{"formula": "La₂RuAg", "sg": "Fm3̄m", "xc": "r2SCAN", "minimum lanthanum–silver bond distance d_min [angstrom]": 3.18, "minimum lanthanum–ruthenium bond distance d_min [angstrom]": 3.18}
{"formula": "ScIr₂Al", "sg": "Fm3̄m", "case": "193Ir Mössbauer spectroscopy", "xc": "r2SCAN", "Ir isomer shift relative to Ir metal [mm/s]": -0.06, "quadrupole splitting ΔE_Q of Ir [mm/s]": 0.00}
{"formula": "NbFeP", "sg": "Pnma", "xc": "r2SCAN", "avg. Im ε_inter for λ from 800 to 2500 nm": 35}
{"formula": "CuWO₃F₂", "sg": "P2₁/m", "xc": "r2SCAN", "bulk modulus B [GPa]": 82}
{"formula": "CaPd2AsP", "sg": "I4/mmm", "xc": "r2SCAN", "R at λ = 450 nm [%]": 41, "R at λ = 550 nm [%]": 49, "R at λ = 633 nm [%]": 56, "R at λ = 650 nm [%]": 58}
{"formula": "ScHfSnC", "sg": "P6₃mc", "xc": "r2SCAN", "Fermi-level DOS including spin-orbit effects [per eV per atom]": 0.24}
{"formula": "KHIF", "sg": "Cm", "xc": "r2SCAN+rVV10", "calculated smallest direct band-gap energy E_g,dir [eV]": 4.79, "calculated electronic band gap E_g with SOC included [eV]": 4.50}
{"formula": "ZnCo2O4", "sg": "Fd-3m", "xc": "HSE06", "calculated band-gap energy [eV]": 3.95, "observed": "ZnCo2O4 (Fd-3m): optical gap 2.26 eV (film, optical transmission)"}